Simulation summary

According to r²SCANh, SrTe2O7 in No. 19 has a calculated bandgap energy of 3.31 eV.

According to DFT (r2SCAN), AgPN2 in No. 122 has a D_calc of 6.28 g/cc, a ΔE vs. competing phases of 114 meV atom⁻¹ and an energy of cohesion of 4.13 eV/atom.

At the r²SCAN+rVV10 level, K2MgSnSe4 in No. 121 shows an incompressibility of 26 GPa.

At the DFT (r2SCAN) level, CaScGe in No. 129 shows a D_calc of 3.51 g/cc, an energy of cohesion of 4.07 eV/atom and a total density of states (TDOS) at E_F of 0.137 per eV per atom.

According to hybrid DFT (HSE06), MgSc3ZrN5 in No. 8 has a calculated E_g (direct) of 2.23 eV and a calculated band gap including spin-orbit coupling of 1.36 eV.

According to DFT (r2SCAN), Al4Sn3Ta3S20 in No. 1 has an incompressibility of 29 GPa.

At the DFT (r2SCAN) level, Hf2TiC2(010) in No. 12 (remark: on (010), O next to Hf, H to Hf and Ti) shows a r²SCAN co-adsorption energy of adjacent H2O fragments of -3.38 eV.

At the DFT (r2SCAN) level, SC16 GaAs shows a cell volume per atom of 21.1 Å3/atom. In the lab, GaAs (F-43m) shows a volume of 22.59 Å³/atom (diffraction).

According to hybrid DFT (HSE06), K2La2Zr3O10 in No. 14 has a calculated bandgap energy of 5.26 eV.

According to hybrid DFT (HSE06), SrZn2O3 in No. 71 has a calculated bandgap energy of 2.98 eV.

According to hybrid DFT (HSE06), Ca5Cu2Ga2As4S2 in No. 186 has a calculated E_g (direct) of 0.57 eV.

According to r²SCAN+rVV10, Ni2SbTe2 in No. 194 has a formation energy of -0.28 eV/atom.